Calculations on trigonal InAl2PAs2 [P3m1, trigonal] with HSE06 yield a computed lowest direct band-gap energy E_dir of 1.759 eV. Calculations on rhombohedral KSr2O6I [R-3, rhombohedral] with WC yield a computed lowest direct band-gap energy E_dir of 3.247 eV. Calculations on rhombohedral Ga3BP4 [R3m, rhombohedral] (pressure: 5 GPa) with HSE06 yield a computed lowest direct band-gap energy E_dir of 1.673 eV. Calculations on wurtzite boron nitride (shear strain of +2.25% between the [1-100] and [11-20] directions) with HISS yield a computed lowest direct band-gap energy E_dir of 10.83 eV, a strain-induced change in total energy of 4.091 meV per atom and a shear stress τ of 10.10 GPa. Experimentally, BN (hexagonal (layered), P63/mmc) has a smallest direct gap of 6.42 eV (film, 300 K, photocurrent excitation spectroscopy). With DD-RSH-CAM, we obtain for M-yttrium niobate a computed lowest direct band-gap energy E_dir of 6.689 eV. Measurements on it find a band gap of 4.55 eV (monoclinic fergusonite, powder, UV-vis diffuse reflectance). Calculations on tetragonal Fr2LiScBr2Cl4 [I4/mmm, tetragonal] with TASK yield a computed lowest direct band-gap energy E_dir of 4.484 eV. Calculations on rhombohedral GaAlB2N4 [R3m, rhombohedral] (under biaxial strain of +1% in the (0001) plane) with HSE06 yield a computed lowest direct band-gap energy E_dir of 5.052 eV. Calculations on orthorhombic ordered Mg0.75Zn0.25O [Cmmm, orthorhombic] (pressure: 8 GPa) with DD-r²SCANH yield a computed lowest direct band-gap energy E_dir of 7.323 eV. Calculations on tetragonal RbCl2F [P4/mmm, tetragonal] (under uniaxial strain of +1% in the [100] direction, other dimensions fixed) with B3LYP yield a computed lowest direct band-gap energy E_dir of 4.237 eV, a strain-induced change in total energy of 0.244 meV per atom and an applied uniaxial stress (σ > 0 for tension) of 0.267 GPa. Calculations on rhombohedral La2AlInO6 [R-3, rhombohedral] with CAM-B3LYP yield a computed lowest direct band-gap energy E_dir of 9.286 eV. With DD-r²SCANH, we obtain for rhombohedral tungsten disulphide (shear strain of +1.5% between the [1-100] and [11-20] directions) a computed lowest direct band-gap energy E_dir of 2.356 eV. In the lab, unstrained WS2 (3R, R3m) shows a smallest direct gap of 2.06 eV (77 K, A exciton transition energy, exciton binding not added). With HSE06, we obtain for B5N2P2As [R3m] a computed lowest direct band-gap energy E_dir of 1.416 eV. With PBEsol, we obtain for orthorhombic YScInN3 [Imm2, orthorhombic] (under biaxial strain of -1.5% in the (001) plane, other dimensions fixed) a computed lowest direct band-gap energy E_dir of 1.345 eV. With HSE06, we obtain for rhombohedral SrPdH2 [R-3m, rhombohedral] a computed lowest direct band-gap energy E_dir of 1.434 eV. Calculations on tetragonal LiKSO4 [I-4, tetragonal] with HSE06 yield a computed lowest direct band-gap energy E_dir of 7.166 eV. Calculations on MgCdS2 [P-4m2] with HLE17 yield a computed lowest direct band-gap energy E_dir of 3.160 eV. With HSE06, we obtain for tetragonal Al2CO (aluminum monoxycarbide) [I-42d, tetragonal] (+2% [100] uniaxial strain) a computed lowest direct band-gap energy E_dir of 3.214 eV. With optB88-vdW, we obtain for Sr2ScBiO6 [R-3] a computed lowest direct band-gap energy E_dir of 1.942 eV. Calculations on TiNBr [R-3m] (-3% uniaxial strain along [11-20]) with HSE06+D3(BJ) yield a computed lowest direct band-gap energy E_dir of 2.178 eV, a strain-induced change in total energy of 7.184 meV per atom and an applied uniaxial stress (σ > 0 for tension) of -5.095 GPa. Calculations on orthorhombic Li3Sc3Ag3Al2Ga [Imm2, orthorhombic] (under biaxial strain of +1% in the (001) plane, other dimensions fixed) with mTASK yield a computed lowest direct band-gap energy E_dir of 0.398 eV. With HSE06, we obtain for monoclinic ScSbO4 [P2_1/c, monoclinic] a computed lowest direct band-gap energy E_dir of 4.086 eV and an orientationally averaged effective hole mass (harmonic average) of 1.761 m_0. With HSE06+D3(BJ), we obtain for triclinic AuSH [P-1, triclinic] a computed lowest direct band-gap energy E_dir of 1.893 eV. With HSE06, we obtain for SrCaHgP2 [Cmc21] a computed lowest direct band-gap energy E_dir of 1.202 eV. Calculations on rhombohedral Sc3In3GaN7 [R3m, rhombohedral] (under biaxial strain of +1% in the (0001) plane, other dimensions fixed) with r²SCAN+D3(BJ)-ATM yield a computed lowest direct band-gap energy E_dir of 1.378 eV.